ScCo2 (Fd-3m) by vdW-DF-cx => spin moment at the Sc site 0.20 μ_B, spin moment at the Co site 0.99 μ_B
orthorhombic erbium ferrite by PBEsol (remark: of the electrons alone, at long wavelengths) => refr. index 4.01, n_max − n_min 0.383
rock-salt lithium chloride by rev-vdW-DF2 => zone-centre transverse optical phonon frequency 197 cm^-1; vs experiment: zone-centre TO phonon = 191 cm⁻¹ (table mostly at 300 K)
zinc monoselenide by r2SCAN+rVV10 => cohesion energy 3.02 eV per atom; vs experiment: cohesive energy = 2.7 eV per atom (zincblende)
Ba2V4Te3O18 (C2/c), on the r2SCAN structure by HSE06 => calculated band gap 4.19 eV
Cs2NaBiCl6 (Fm-3m) by PBE0 => calculated band gap 5.38 eV; vs experiment: optical gap = 3.1 eV (powder, diffuse reflectance)
rhodium triarsenide (Im3̄) by r2SCAN+D4 => mean atomic volume 19.0 A^3/atom; vs experiment: volume = 18.86 Å³/atom (diffraction)
LuNiSi₃ (Cmmm) by vdW-DF-cx => formation energy per atom -0.70 eV per atom
zirconium trisulphide (P2₁/m) by vdW-DF3-opt2 => formation energy per atom -1.34 eV per atom; vs experiment: formation enthalpy = -619.8 kJ/mol (powder, assessed value from Chemical Thermodynamics of Zirconium)
CsGdHgSe3 (Cmcm) by r2SCANh => a 4.304 Å, unit cell dimension b 16.082 Å, unit-cell edge length c 11.199 Å; vs experiment: a = 4.238, b = 15.73, c = 11.011 Å (153 K, diffraction, on the paper's own axes)
geversite (platinum diantimonide) by HSE06, corrected for spin-orbit coupling => calculated band gap 0.14 eV; vs experiment: band gap = 0.1 eV (indirect, approximate, optical absorption)
rock-salt cerium monosulfide by RPBE => mean atomic volume 23.9 A^3/atom; vs experiment: volume = 24.11 Å³/atom (diffraction)
La₅Ge₃ (P6₃/mcm) by PET-OMATPES (a learned potential that was trained on r2SCAN), at its own relaxed structure and not DFT's => mean atomic volume 30.6 A^3/atom
K2Si4O9 (P63/m) by PBE+D3 => mean atomic volume 12.2 A^3/atom; vs experiment: volume = 12.00 Å³/atom (diffraction)
NaSi3BO8 (P-1) by optB88-vdW => formation energy per atom -2.81 eV per atom
AgAsSe₂ (R3̄m) by OFR2 => mean atomic volume 20.8 A^3/atom; vs experiment: volume = 22.54 Å³/atom (diffraction)
α-trimanganese tetroxide, r2SCAN+U relaxed structure by G0W0 from HSE06 => calculated smallest direct band-gap energy E_g,dir 3.39 eV
magnesium aluminium oxide spinel, geometry: r2SCAN by r2SCANh => calculated smallest direct band-gap energy E_g,dir 7.09 eV
chalcopyrite zinc tin diphosphide, geometry: r2SCAN by G0W0 from r2SCAN => calculated band gap 1.66 eV; vs experiment: band gap = 1.62 eV
CsCl-type TlBr (Pm-3m) by BEEF-vdW, with its ensemble's spread => formation energy per atom -0.92 eV per atom; vs experiment: formation enthalpy = -41.2 kcal/mol, or -0.893 eV/atom (298 K)
magnesium tetraboride (Pnma) by r2SCAN-L => mean atomic volume 8.9 A^3/atom; vs experiment: volume = 9.04 Å³/atom (diffraction)
RbBa₂P₅O₁₅ (Pc) by PBE+D3 => formation energy per atom -2.51 eV per atom
2H-molybdenum(IV) selenide by B3LYP (remark: it relaxed far from the starting structure; from a calculation that gave no moduli) => C11 112 GPa, C12 30.0 GPa, C13 0.2 GPa, C33 0.7 GPa, C44 0.0 GPa, C66 41.1 GPa; vs experiment: C11 = 191 GPa (single crystal, micro-Brillouin light scattering), C12 = 49 GPa (single crystal, micro-Brillouin light scattering), C33 = 54.9 GPa (femtosecond pump-probe), C44 = 18.8 GPa (single crystal, micro-Brillouin light scattering), C66 = 71 GPa (single crystal, micro-Brillouin light scattering)
Mn₂ZnAs₂ (P3̄m1) by B3LYP => formation energy per atom -0.38 eV per atom